Computed values

CoF3 in Pm-3m
functional: PBEsol
mass per unit volume: 3.658 g/cc
average distance from each atom to its closest neighbor: 1.874 Å
lattice parameter a: 3.747 Å
average nearest-neighbor distance at the 6-coordinate Co site: 1.874 Å
lab value: CoF3 (R-3c): density = 3.89 g/cm³ (293 K)

trigonal BaInVF6 in No. 149
functional: SevenNet-l3i5 (machine-learned potential)
V/N: 22 A^3/atom

cubic Ca6Ga2O in No. 225
functional: r2SCAN
density of states N(E) averaged over approximately EF ± 0.2 eV: 1.019 states/eV per atom
elastic stiffness constant C11: 33.13 GPa
elastic stiffness constant C12: 41.06 GPa
elastic stiffness constant C44: 35.54 GPa

trigonal Ti2W7 in No. 164
functional: PBEsol+DMFT
largest long-lived d-shell local moment in the paramagnetic state: 0.122 μB
highest instantaneous on-site magnetic moment of the d electrons: 1.588 μB
effective mass enhancement: 1.041

orthorhombic SrIr2B2 in No. 70
functional: r2SCAN
lattice parameter a: 6.067 Å
lattice constant b: 9.436 Å
unit-cell parameter c: 10.74 Å
mass per unit volume: 10.66 g/cc
average distance from each atom to its closest neighbor: 2.304 Å
shortest bond length from B to its first coordination sphere: 2.110 Å
lab value: a = 6.027, b = 9.404, c = 10.723 Å (diffraction, on the paper's own axes)

rhombohedral CdHg3Zn3Te7 in No. 160
functional: Stillinger-Weber (force field)
modulus of rigidity (Hill average): 17.72 GPa
polycrystalline Young's modulus (Hill): 47.30 GPa
elastic stiffness constant C11: 77.95 GPa
elastic stiffness constant C12: 37.19 GPa
elastic stiffness constant C13: 32.13 GPa
elastic stiffness constant C33: 70.47 GPa

Ta2PdPtGe2 in Pmc21
functional: MACE-MPA-0 (machine-learned potential)
bulk modulus B: 200 GPa

CuAu-ordered Ga2PAs, -1% (001) biaxial strain
functional: PBEsol
εzz (z normal to the (001) plane): 0.890 %

tetragonal Pd6NiBi in No. 123, uniaxial strain ε = -1% along [001]
functional: PBEsol
density of states N(E) averaged over approximately EF ± 0.2 eV: 1.422 states/eV per atom
spin polarization near EF: -40.99 %
maximum site-projected spin moment: 0.676 μB
MCA energy (positive for easy-axis anisotropy): -0.069 meV per atom
magnetocrystalline anisotropy energy density (positive for an easy axis): -0.729 MJ/m³
atomic orbital magnetic moment (most magnetic element): 0.090 μB

hexagonal ScP in No. 194
functional: r2SCAN
V/N: 19 A^3/atom
lab value: ScP (Fm-3m): volume = 18.74 Å³/atom (diffraction)

orthorhombic TcPt3O6 in No. 65
functional: HSE06
bulk modulus B: 258 GPa

cubic YPd2 in No. 227
functional: PET-OMat-S (machine-learned potential)
modulus of rigidity (Hill average): 41.35 GPa
polycrystalline Young's modulus (Hill): 110.7 GPa
elastic stiffness constant C11: 153.6 GPa
elastic stiffness constant C12: 94.77 GPa
elastic stiffness constant C44: 51.97 GPa
Poisson's ratio from the Hill-averaged bulk and shear moduli: 0.339

V2WSi6 in C222, +2% uniaxial strain along [001]
functional: HSE06
density of states N(E) averaged over approximately EF ± 0.2 eV: 0.290 states/eV per atom
strain energy: 7.273 meV per atom
axial stress under uniaxial loading (tensile positive): 8.575 GPa

orthorhombic Sr7In3O2 in No. 65, uniaxial strain ε = +2% along [100]
functional: r2SCAN
density of states N(E) averaged over approximately EF ± 0.4 eV: 0.423 states/eV per atom
strain energy: 1.739 meV per atom
axial stress under uniaxial loading (tensile positive): 1.005 GPa

rhombohedral Ga2SeS in No. 160, +2% (0001) biaxial strain, out-of-plane dimension fixed
functional: HSE06@PBE
calculated band gap Eg: 1.6 eV

rhombohedral In4BaAs2 in No. 166, in the Li4BaAs2 lattice
functional: r2SCAN
density of states N(E) averaged over approximately EF ± 0.2 eV: 0.592 states/eV per atom

tetragonal Rb2CoF4 in No. 139, antiferromagnetic order between adjacent (110) planes
functional: r2SCAN
maximum site-projected spin moment: 2.701 μB

orthorhombic TiZr2C2 in No. 71, +3% (001) biaxial strain
functional: PET-OMat-S (machine-learned potential)
strain energy: 27.38 meV per atom
direction-averaged in-plane stress σip (positive for tension): 9.442 GPa

rhombohedral Y3Pd2Al7 in No. 166
functional: PBEsol
enthalpy of formation: -0.7 eV per atom

gamma′-TiCo3
functional: LDA
net magnetic moment μ: 0.1 μB per atom

hexagonal KBaBi in No. 189
functional: r2SCAN
electron effective mass m*: 0.13 m_0

tetragonal BaSrCa4P2Sb2 in No. 107
functional: HSE06
enthalpy of formation: -1.1 eV per atom

orthorhombic LaIrPb2 in No. 63
functional: HSE06
calculated band gap Eg: 0.0 eV

FeAlSn in I4mm, +0.75% biaxial strain in the (001) plane
functional: SOGGA11
calculated band gap Eg: 0.0 eV

orthorhombic GaAl5SbAs5 in No. 25, [100], [010] shear strain component = +4.5%
functional: HSE06
remark: doubtful
electron effective mass m*: 0.33 m_0

hexagonal MnO in No. 186
functional: LDA
remark: doubtful: it includes the strain energy of another functional's geometry
enthalpy of formation: -1.1 eV per atom
lab value: MnO (manganosite, Fm-3m): formation enthalpy = -385.22 kJ/mol (298 K, calorimetry)

orthorhombic SrPd6Bi in No. 65
functional: vdW-DF3-opt1
density of states N(E) averaged over approximately EF ± 0.4 eV: 0.468 states/eV per atom

monoclinic MnCr2Co3 in No. 12, in the MnPt2Co3 lattice
functional: r2SCAN
average distance from each atom to its closest neighbor: 2.634 Å
average nearest-neighbor distance at the 12-coordinate Cr site: 2.656 Å

trigonal Ag3LaAs2 in No. 164
functional: PBEsol
lowest zone-center optical phonon frequency (negative if imaginary): 75.89 cm-1
R at 589 nm: 52.70 %
n at 589 nm: 3.678
imaginary refractive index (589 nm): 3.036
n at 193 nm: 1.529
imaginary refractive index (193 nm): 1.989

Ba5N2SeS in Cm, on the lattice of Sr5N2SeS
functional: GLLB-SC
calculated band gap Eg: 1.9 eV

monoclinic Sr2CdO2I2 in No. 12
functional: r2SCAN-L
calculated lowest direct bandgap: 3.555 eV

tetragonal LaRuGa3 in No. 107
functional: PET-OMat-S (machine-learned potential)
V/N: 20 A^3/atom